Computed values

compound & symmetry & case & method & remark & result & expt. \\
\hline
Si2H2Cl4 & P21/c, No. 14 & - & rVV10 & - & volume 22.3 Å³ per atom & - \\
Ba2ScTaO6 & P4/mmm, No. 123 & - & MACE-MPA-0 (machine-learned potential) & - & volume 14.5 Å³ per atom & - \\
Pb2AlNbO6 & Fm-3m, No. 225 & - & DD-r2SCANH & - & calculated smallest direct gap 4.115 eV & - \\
La5PSb4 & I4/mmm & - & rSCAN & doubtful: it includes the strain energy of another functional's geometry & formation energy -1.54 eV per atom & - \\
Cs2GeCl3Br & I4mm, No. 107 & - & r2SCAN+D3(BJ) & - & volume 34.5 Å³ per atom & - \\
CaMn2P2 & I4/mmm, No. 139 & (001)-layered antiferromagnetic order & r2SCAN & - & density of states within about 0.4 eV of the Fermi level 0.605 states/eV per atom; largest spin moment on one atom 2.608 μB & CaMn2P2 (P-3m1): ordered moment = 4.2 μB (for Mn, give or take 0.5, at a low temperature, by neutron diffraction, on a single crystal) \\
CoIrAgCu & Pmm2, No. 25 & - & PBEsol & without LO-TO splitting & highest zone-center phonon frequency 256 cm⁻¹ & - \\
Pt2PdNi3 & P3m1, No. 156 & - & rMS-RPBEl & - & calculated band gap 0.00 eV & - \\
Mo3NbAl2N2 & P3m1, No. 156 & - & LDA & - & calculated band gap 0.00 eV & - \\
ScAuIn5 & P4/mmm, No. 123 & -3% strain applied along the [001] axis & r2SCAN+D3(BJ)-ATM & - & calculated band gap 0.00 eV & - \\
VCrIr6 & P4/mmm & - & PBEsol & - & volume 13.6 Å³ per atom & - \\
TiMoSiC3 & P3m1, No. 156 & - & LDA & - & calculated band gap 0.00 eV & - \\
Hg6S5Te & R3, No. 146 & - & PBEsol & - & formation energy -0.15 eV per atom & - \\
NiB4 & R-3m, No. 166 & (0001) in-plane biaxial strain of -0.8% & PET-OMat-S (machine-learned potential) & - & energy relative to the unstrained cell 1.178 meV/atom; mean in-plane stress, positive in tension -3.224 GPa & - \\
Hf2NbNi4Ge4 & Immm, No. 71 & - & PBEsol & - & density of states within about 0.4 eV of the Fermi level 0.500 states/eV per atom; shear modulus (Hill average) 88.58 GPa; Young's modulus (Hill average) 228.9 GPa; Poisson's ratio (Hill average) 0.292; longitudinal speed of sound in a polycrystal 5.402 km/s; transverse speed of sound in a polycrystal 2.928 km/s & - \\
FeAg3F7 & Cmmm, No. 65 & strained +5.4% in shear between [100] and [001] & HSE06 & - & net magnetic moment 0.36 μB per atom & - \\